AgBiBr6Cs2 double perovskite by DFT-LDA → rigidity modulus μ of the isotropic aggregate 11.3 GPa, polycrystalline elastic modulus E 30.4 GPa, polycrystalline Poisson's ratio ν 0.346, stiffness matrix element C11 59.1 GPa, stiffness matrix element C12 20.0 GPa, stiffness matrix element C13 20.0 GPa [expt.: Young's modulus = 22.6 GPa, C11 = 44.5 GPa (by inelastic x-ray scattering, on a single crystal), C12 = 17.63 GPa (single crystal, inelastic X-ray scattering)]
CsCl-type NiTi by r²SCAN → bulk modulus K 175 GPa [expt.: bulk modulus = 140 GPa (B2)]
spinel Co2O4Zn by PBE+D3 → calculated band gap 0.78 eV [expt.: Co2O4Zn (Fd-3m): band gap = 1.3 eV (film, x-ray photoemission and absorption with optical spectroscopy)]
rock-salt BaSe in Fm-3m by rVV10 → TO phonon frequency at Γ 108 cm^-1 [expt.: zone-centre TO phonon = 100 cm⁻¹]
NdVO4 in I41/amd by PBEsol, harmonic, on the crystal relaxed again in that (remark: without LO-TO splitting) → highest phonon wavenumber at q = 0 (without LO–TO splitting) 885 cm^-1 [expt.: highest zone-centre phonon = 871 cm⁻¹ (Raman)]
α-BiNbO4 by GGA-PBE → V/N 14.5 Å³/atom [expt.: volume = 13.83 Å³/atom (diffraction)]
CsMnBr3 in P63/mmc by r2SCANh → ΔHf -1.71 eV/atom
monoclinic O49W18 by BEEF-vdW → V/N 13.6 Å³/atom [expt.: volume = 13.16 Å³/atom (diffraction)]
rock-salt RbI in Fm-3m by optB86b-vdW → rigidity modulus μ of the isotropic aggregate 5.64 GPa, polycrystalline elastic modulus E 14.6 GPa, polycrystalline Poisson's ratio ν 0.297, stiffness matrix element C11 31.9 GPa, stiffness matrix element C12 2.1 GPa, stiffness matrix element C13 2.1 GPa [expt.: shear modulus = 5.02 GPa (rock salt, 300 K, Hill average of measured single-crystal constants, ultrasonic pulse), Young's modulus = 13 GPa (polycrystal, 298 K), Poisson's ratio = 0.304 (rock salt, 295 K, Hill average of measured single-crystal constants, ultrasonic pulse), C11 = 25.6 GPa (single crystal, 298 K, adiabatic), C12 = 3.6 GPa (NaCl structure, single crystal, 4.2 K, adiabatic)]
Ruddlesden-Popper Ba3S7Zr2 in No. 136 by r2SCAN+D4 → calculated band gap 1.11 eV [expt.: band gap = 1.28 eV (single crystal, 295 K, photoluminescence peak)]
YAG (Y3Al5O12) in Ia-3d by HSEsol → maximum Gamma-point phonon wavenumber with the LO-TO correction 883 cm^-1
KI in Fm-3m, on the r2SCAN+D4 structure by r²SCAN (remark: of the electrons alone, at long wavelengths) → optical refractive index 1.66, double refraction 0.000 [expt.: refractive index = 1.6581 (cubic, at 656 nm)]